Computed values

- Cs₂RbYF₆ (Fm3̄m): LDA V/N 21 Å³/atom [experiment: volume 22.29 Å³/atom (diffraction)]